Simulation summary

InAlO₃ (Cm, monoclinic), (010)-plane biaxial strain: +1.6%
functional: PBEsol
remark: doubtful
directionally averaged hole effective mass (harmonic mean): 3.123 m_0

LaCo₂GeSi (I4mm, tetragonal)
functional: PBEsol
DOS within ~0.2 eV of EF: 0.835 states/eV per atom

CdZnSeTe (P3m1, trigonal), +1.6% strain applied along the [112̄0] axis
functional: PBEsol
volume per atom: 28.2 Å3/atom

Sr4PtO6 (R-3c)
functional: PBEsol
a: 9.696 angstrom
c-axis length: 11.86 angstrom
mass density: 6.619 g/cm3
⟨dNN⟩: 2.239 angstrom
expt.: a = 9.74, c = 11.9 Å (diffraction)

zirconium titanate (Pmn2₁, orthorhombic), strained +6.75% in shear between [100] and [010]
functional: rigid-ion Morse (force field)
E_strained − E_unstrained: 6.390 meV/atom
shearing stress (τ): 1.583 GPa

WS2, sheet, on the lattice of WSe2
functional: HSEsol
electron affinity χ: 4.65 eV

InAl₅N₃As₃ (P3m1, trigonal), under an applied pressure of 4 GPa
functional: LDA
DOS within ~0.4 eV of EF: 0.221 states/eV per atom

In4Ga2Sb3As3 (P-4m2), +2% uniaxial strain along [110]
functional: PBE
volume per atom: 31.1 Å3/atom

CdCl2-type nickel dichloride
functional: HSE06
calculated energy band gap: 4.10 eV
expt.: band gap 4.7 eV (single crystal, 100 K, photoconductivity)

SnPt₂S₆ (P3̄m1, trigonal)
functional: PBE+D3(BJ)
remark: doubtful: the gap is so narrow that the bands may be inverted
conduction-band effective mass: 0.59 m_0

CaZrIn₃Sn₃ (P4mm, tetragonal)
functional: SCAN
DOS within ~0.2 eV of EF: 0.405 states/eV per atom

NaInTe₂ (I4/mcm, tetragonal)
functional: PET-MAD-S 1.6 (machine-learned potential)
lowest zone-center optical phonon frequency (negative if imaginary): 48.14 cm-1

PtPdNi₂ (P4mm, tetragonal)
functional: WC
calculated energy band gap: 0.00 eV

SnGeS2Se2, sheet
functional: revPBE
calculated energy band gap: 0.32 eV

CdNi₂O₄ (Fd3̄m, cubic), (110)-plane biaxial strain: -0.75%
functional: SevenNet-0 (machine-learned potential)
volume per atom: 11.6 Å3/atom

MnPd (R-3m)
functional: PBE
remark: not the ground state
volume per atom: 15.2 Å3/atom
expt.: MnPd (P4/mmm): volume 14.84 Å³/atom (diffraction)

Nb₂S₂SeTe (P3m1, trigonal), P3m1 ordering, 31% unlike pairs
functional: PBEsol
remark: doubtful
DOS within ~0.4 eV of EF: 0.752 states/eV per atom

VFe₂Be (Fm3̄m, cubic), lattice parameters set to VFe₂Al values
functional: TPSS
remark: doubtful
net magnetic moment μ: 0.24 μB/atom

nickel disilicide (Fm3̄m, cubic)
functional: LDA
remark: without LO-TO splitting
highest-frequency Γ mode without LO–TO splitting: 335 cm-1

Hf2ZrTiO8 (P-42m)
functional: PBE
calculated energy band gap: 3.43 eV

Sc2InGaO6 (R3)
functional: rSCAN
remark: doubtful: it includes the strain energy of another functional's geometry
heat of formation: -2.88 eV per atom

post-perovskite magnesium metagermanate (Cmcm, orthorhombic)
functional: PBEsol
calculated minimum direct band gap: 2.787 eV
expt.: MgGeO3 (Pbca): optical gap 5.68 eV (polycrystal, 295 K, diffuse reflectance)

Fe₃Pt₂Ni₅ (C2/m, monoclinic), (001)-plane biaxial strain: +3%
functional: PET-OMat-S (machine-learned potential)
volume per atom: 12.4 Å3/atom

Cu₄AlSi (P6̄m2, hexagonal)
functional: PBE
DOS within ~0.2 eV of EF: 0.282 states/eV per atom